[LDA] TaSn4S6Se4 in P3m1 (remark: doubtful: it includes the strain energy of another functional's geometry): ΔHf = -0.52 eV atom⁻¹
[PBEsol] HfNi6As in P4/mmm: ΔHf = -0.38 eV atom⁻¹
[PET-OMat-S (machine-learned potential)] rhombohedral HfMo3C2N2 in R-3m, rhombohedral: ΔHf = -0.32 eV atom⁻¹
[MACE-MPA-0 (machine-learned potential)] MgHg2ZnSe4 in Ama2: ΔHf = -0.58 eV atom⁻¹
[MACE-MPA-0 (machine-learned potential)] rhombohedral La2Rh3Al in R-3m, rhombohedral: ΔHf = -0.86 eV atom⁻¹
[LDA] AgCuHgSnTe4 in I-4 (remark: doubtful: it includes the strain energy of another functional's geometry): ΔHf = -0.09 eV atom⁻¹
[PET-OMAD-S (machine-learned potential)] ZrAu4 in I4/m: ΔHf = -0.47 eV atom⁻¹
[LDA] rhombohedral Mg5SSeTe3 in R3m, rhombohedral (remark: doubtful: it includes the strain energy of another functional's geometry): ΔHf = -1.02 eV atom⁻¹
[r2SCAN] tetragonal CsKNa2Zn4P4 in I4mm, tetragonal: ΔHf = -0.49 eV atom⁻¹
[PBEsol] Ga4AlBN4Sb2 in Cm: ΔHf = -0.11 eV atom⁻¹
[HSE06] monoclinic HfTi2Zn2Al2 in Cm, monoclinic, Cm configuration, 50% heteroatomic pairs (remark: doubtful: it includes the strain energy of another functional's geometry): ΔHf = -0.31 eV atom⁻¹
[LDA] monoclinic Au4Sn2BiSb in P2, monoclinic (remark: doubtful: it includes the strain energy of another functional's geometry): ΔHf = 0.06 eV atom⁻¹
[MACE-MPA-0 (machine-learned potential)] orthorhombic Ba3Sn2O7 in Cmmm, orthorhombic: ΔHf = -2.34 eV atom⁻¹
[PBEsol] Zn2AlBiO6 in R3: ΔHf = -1.66 eV atom⁻¹
[SCAN] orthorhombic HgMg4S3Se2 in Imm2, orthorhombic (remark: doubtful: it includes the strain energy of another functional's geometry): ΔHf = -1.27 eV atom⁻¹
[r²SCAN+D3(BJ)] trigonal Er2CCl2 in P-3m1, trigonal: ΔHf = -1.75 eV atom⁻¹
[SevenNet-l3i5 (machine-learned potential)] rhombohedral Sr2AuO2I in R-3m, rhombohedral: ΔHf = -1.94 eV atom⁻¹
[PBEsol] tetragonal Mg2CdZnSe4 in I-42m, tetragonal: ΔHf = -0.90 eV atom⁻¹
[HSE06] Ag3CrH6 in C2/m: ΔHf = 0.22 eV atom⁻¹
[AM05] orthorhombic MnCoB2 in Pmc21, orthorhombic (remark: doubtful: it includes the strain energy of another functional's geometry): ΔHf = -0.48 eV atom⁻¹
[r²SCAN+SOC] tetragonal RbBe4As3 in P4/mmm, tetragonal (remark: doubtful: it includes the strain energy of another functional's geometry): ΔHf = -0.36 eV atom⁻¹
[r²SCAN-L] orthorhombic TiZr2Ru4Ge2Si2 in Immm, orthorhombic (remark: doubtful: it includes the strain energy of another functional's geometry): ΔHf = -0.62 eV atom⁻¹
[HSE06] rhombohedral AgAl4 in R-3m, rhombohedral (remark: doubtful: it includes the strain energy of another functional's geometry): ΔHf = -0.02 eV atom⁻¹
[HSE06] trigonal BaHg2P2 in P-3m1, trigonal (remark: doubtful: it includes the strain energy of another functional's geometry): ΔHf = -0.46 eV atom⁻¹
[SevenNet-0 (machine-learned potential)] YRh2InGe in P4/nmm: ΔHf = -0.80 eV atom⁻¹
[r2SCAN] NbW2CrN2 in P4mm: ΔHf = -0.49 eV atom⁻¹
[BEEF-vdW] cubic Co2FeSi in Fm-3m, cubic: ΔHf = -0.35 eV atom⁻¹ [expt.: formation enthalpy -154 kJ/mol (powder, 298 K, high-temperature direct synthesis calorimetry)]
[HSE06] monoclinic Li2HgSiSSe3 in Cm, monoclinic, Cm configuration, 50% heteroatomic pairs: ΔHf = -0.86 eV atom⁻¹
[PET-OMat-S (machine-learned potential)] monoclinic Mg6S4SeTe in Cm, monoclinic: ΔHf = -1.27 eV atom⁻¹
[RPA@PBEsol] rhombohedral Fe3Ni in R-3m, rhombohedral (remark: doubtful: it includes the strain energy of another functional's geometry): ΔHf = -0.06 eV atom⁻¹
[r2SCAN] tetragonal MnRh5Cu2 in I4/mmm, tetragonal: ΔHf = -0.06 eV atom⁻¹
[PBEsol] rhombohedral Mn2Hg2STe3 in R3m, rhombohedral (remark: not the ground state): ΔHf = -0.04 eV atom⁻¹